First-principles data

r2SCAN+D3(BJ) predicts that KCu4Se3 [P4/mmm] has a DOS within ~0.2 eV of EF of 0.414 states/eV per atom.
DFT (PBEsol) predicts that TbNi2B2C [I4/mmm] has a DOS within ~0.2 eV of EF of 1.399 states/eV per atom, a spin polarization P close to the Fermi level of -71.39 % and a largest local spin magnetic moment μ_spin of 5.786 Bohr magnetons.
In experiments on Li3AsO4 (Pnma), a = 10.76 Å (X-ray powder diffraction, on the paper's own axes). In experiments on unstrained Li3AsO4 (orthorhombic, Pnma), the density is 3.07 g/cm³. DFT (PBE) predicts that γ-lithium arsenate (+1.5% (001) biaxial strain) has a lattice constant a of 11.05 Å, a unit cell dimension b of 6.438 Å, a lattice constant c of 5.089 Å, a mass per unit volume of 2.929 g/cc, an average nearest-neighbor distance ⟨dNN⟩ of 1.820 Å and a distance from arsenic to the closest atom in its first coordination shell of 1.723 Å.
GW (G0W0 from PBE) predicts that cubic barium chloride [Fm-3m] has a calculated lowest direct bandgap of 7.895 eV.
PBE+U predicts that zirconium nitride fluoride [F-43m] has a mean atomic volume of 12 Å3/atom.
MACE-MPA-0+D3(BJ) (machine-learned potential) gives ordered Ga0.4Al0.6Sb0.4As0.6 [Cm] (remark: without LO-TO splitting) a highest phonon wavenumber at q = 0 (without LO–TO splitting) of 344 cm^-1.
DFT (LDA) predicts that FeCo3S8 [R-3] (+2% (0001) biaxial strain) has a DOS within ~0.4 eV of EF of 0.535 states/eV per atom, a spin polarization P close to the Fermi level of 33.47 % and a largest local spin magnetic moment μ_spin of 0.757 Bohr magnetons.
DFT (PBE) gives Ga4Al2P3Sb3 [P-4m2] (22% unlike-species pairs, P-4m2 ordering) a mean atomic volume of 25 Å3/atom.